First-principles data

PET-MAD-S 1.6 (machine-learned potential) gives TiNb2TaC4 (P2/m) a bulk elastic modulus of 236 GPa.
SevenNet-l3i5 (machine-learned potential) predicts that Na2LiS3 (Amm2) (-1% biaxial strain in the (001) plane) has a volume of 20.8 Å³/atom.
GGA-PBEsol gives CsCl-type NiSi a density of 6.527 g/cm^3, a ⟨dNN⟩ of 2.429 Å, an a-axis length of 2.805 Å and a mean bond length between the Ni site and its 8 nearest neighbours of 2.429 Å. Measurements on NiSi (B31 (MnP type), Pnma) find a density of 5.86 g/cm³.
GGA-PBEsol predicts that rock-salt CsBr (Fm-3m) (remark: doubtful) has a directionally averaged hole effective mass (harmonic mean) of 1.405 m_e.
PET-OMat-S (machine-learned potential) gives Ni2Pd2Si3Ge (Pm) a VRH shear modulus G of 51.80 GPa, a Young's modulus (Voigt–Reuss–Hill average) of 138.5 GPa, a ν_VRH of 0.337, a polycrystalline longitudinal sound velocity of 5.413 km/s, a vt (polycrystal) of 2.683 km/s and a Debye temperature from elastic constants of 371.5 K.
r²SCAN gives GeSi5C5Sn (Pm) a near-Fermi-level density of states (DOS, window half-width ≈ 0.4 eV) of 0.099 states/eV per atom.
r²SCAN gives WMoO6 (C2/m) a volume of 13.1 Å³/atom.
GGA-PBEsol gives InSb a volume of 34.7 Å³/atom. Measurements on InSb (F-43m) find a volume of 34.12 Å³/atom (diffraction).
LAK gives MnFePtPd5 (Pmmm) (on the lattice of MnFePtNi5) a near-Fermi-level density of states (DOS, window half-width ≈ 0.2 eV) of 0.456 states/eV per atom, a spin polarization P close to the Fermi level of -27.37 % and a largest on-site spin moment of 3.842 μ_B.
GGA-PBEsol gives a two-dimensional crystal of Bi4TeSe5 a ⟨dNN⟩ of 2.899 Å, a thickness between the outermost atoms of 7.179 Å, an a-axis length of 4.148 Å, a lattice parameter b of 7.181 Å and a mean bond length between the Te site and its 3 nearest neighbours of 3.020 Å.
EAM (force field) gives TiTa (Cmmm) (biaxially strained by +2% in the (001) plane) a volume of 18.3 Å³/atom.
optB88-vdW predicts that NbZrGe2O8 (P-4m2) (remark: doubtful: it includes the strain energy of another functional's geometry) has a formation energy per atom of -2.45 eV/atom.
SevenNet-l3i5 (machine-learned potential) predicts that Zr2NbO6 (Immm) has a formation energy per atom of -2.91 eV/atom.
GGA-PBEsol gives Ag6InPb (P4/mmm) a density of 10.90 g/cm^3, a ⟨dNN⟩ of 2.926 Å, an a-axis length of 4.190 Å, a c-axis lattice parameter of 8.414 Å and a mean bond length between the Pb site and its 12 nearest neighbours of 3.004 Å.
SCAN predicts that Ru3Pt (Imm2) has a near-Fermi-level density of states (DOS, window half-width ≈ 0.2 eV) of 1.021 states/eV per atom and a mean Fermi speed of 4.099 10⁵ m/s.
rigid-ion Morse (force field) predicts that MgGeO3 (R32) has a lowest ω_opt(Γ) (< 0 if imaginary) of 188.4 cm^-1.
MACE-MPA-0 (machine-learned potential) gives TiMoS3 (P21/m) (biaxially strained by -0.75% in the (001) plane) an E_strain of 1.090 meV atom⁻¹ and a ⟨σ∥⟩ (tension positive) of -1.379 GPa.
rev-vdW-DF2 predicts that Ge2Sb2Te5 (R3m) has a density of 6.163 g/cm^3, a ⟨dNN⟩ of 2.952 Å, an a-axis length of 4.235 Å, a c-axis lattice parameter of 53.43 Å and a mean bond length between the Sb site and its 6 nearest neighbours of 3.095 Å. Measurements on Ge2Sb2Te5 (phase not stated) find a density of 6.15 g/cm³ (approximate).
GGA-PBEsol predicts that TiVO4 (Pmn21) has a volume of 10.0 Å³/atom.
WC predicts that YAlO3 (R32) ([1-100] axis strained by +2.4%, remaining dimensions unchanged) has a calculated band gap of 3.92 eV.
PBE+D3(BJ) gives HfSn3S7Se (P3m1) a density of 5.101 g/cm^3, a ⟨dNN⟩ of 2.581 Å, an a-axis length of 3.664 Å, a c-axis lattice parameter of 23.46 Å and a mean bond length between the Hf site and its 6 nearest neighbours of 2.603 Å.
GGA-PBEsol predicts that Sc4InN5 (R-3m) has an a-axis length of 3.193 Å, a c-axis lattice parameter of 38.78 Å, a density of 5.306 g/cm^3, a ⟨dNN⟩ of 2.241 Å, a shortest In–X distance (X in the first shell) of 2.298 Å and a maximum first-shell In–neighbour separation r_max of 2.298 Å.
GGA-PBE gives CuAu-I-type Ga2SbAs ((110) biaxial strain, ε∥ = +1.6%, ε⊥ = 0) a lowest ω_opt(Γ) (< 0 if imaginary) of 63.03 cm^-1.
revPBE gives β-HgS (F-43m) a polycrystalline longitudinal sound velocity of 3.071 km/s, a vt (polycrystal) of 1.493 km/s and a Debye temperature from elastic constants of 164.9 K. Measurements on HgS (cinnabar, P3121) find a longitudinal speed of sound of 2.4 km/s and a transverse speed of sound of 1.27 km/s. Measurements on HgS (phase not stated) find a Debye temperature of 152 K (calorimetric, extrapolated to 0 K).
PBE+D3(BJ) predicts that AlB3N4 (Pmm2) (at 1 GPa) has a volume of 10.0 Å³/atom.
SevenNet-0 (machine-learned potential) predicts that ferroelectric orthorhombic HfO2 ((001) biaxial strain, ε∥ = +2%, ε⊥ = 0) has an E_strain of 12.32 meV atom⁻¹ and a ⟨σ∥⟩ (tension positive) of 7.724 GPa.
PET-OMAD-S+D3(BJ) (machine-learned potential) gives Al5P3As2 (Imm2) a volume of 20.8 Å³/atom.
GGA-PBEsol gives PdNi (P-3m1) an a-axis length of 2.645 Å, a c-axis lattice parameter of 8.406 Å, a density of 10.77 g/cm^3 and a ⟨dNN⟩ of 2.500 Å.
r²SCAN predicts that Y2PtZn (P4/mmm) (biaxially strained by +1% in the (001) plane) has a volume of 22.1 Å³/atom.
GGA-PBE gives PbLa2TiO6 (R32) (at 6 GPa) (remark: doubtful) an average electron effective mass of 3.05 m_e.
GGA-PBEsol predicts that InAlPAs (Pmm2) (ε_[001] = +1%, uniaxial) has an E_strain of 0.454 meV atom⁻¹ and a uniaxial normal stress (compression negative) of 0.625 GPa.
GGA-PBEsol gives yuanjiangite (AuSn) an a-axis length of 4.336 Å, a c-axis lattice parameter of 5.539 Å, a density of 11.63 g/cm^3 and a ⟨dNN⟩ of 2.815 Å. Experimentally, it has a = 4.32, c = 5.52 Å (NiAs type) and a density of 11.6 g/cm³ (NiAs type).